CoSeBr [C2/m, #12] was studied in r2SCAN+rVV10, where its calculated min. direct gap equals 0.990 eV.
Within r2SCAN+rVV10, a 2D sheet of In2SSe2 [C2/m, #12] (2-layer-thick film) is found to have a calculated min. direct gap of 1.818 eV.
Within GW (G0W0 from r2SCAN), ScAl5N6 [P31m, #157] is found to have a calculated min. direct gap of 5.577 eV.
NbFe2In [Fm-3m] was studied in HISS (remark: doubtful: a missing or small moment may come from starting with too little spin, or none), where its calculated min. direct gap equals 2.316 eV.
The (11-20) surface of In2Ga2P3As [P3m1] (8.0 Å film) was studied in HSE, where its calculated min. direct gap equals 2.233 eV.
Within HSE, In4GaAs5(1 0 0) [I-4, #82] (t_film = 9.5 Å) is found to have a calculated min. direct gap of 1.356 eV. In the lab, In0.8Ga0.2As (alloy, zinc blende, F-43m) shows a band gap of 0.51 eV (film, 300 K, photoluminescence).
Within vdW-DF3-opt1, CaZnPH [R-3m, #166] is found to have a calculated min. direct gap of 1.918 eV.
Within HISS, Cd3Se2Te(0 1 0) [Cc, #9] (t_film = 11.4 Å) is found to have a calculated min. direct gap of 2.251 eV.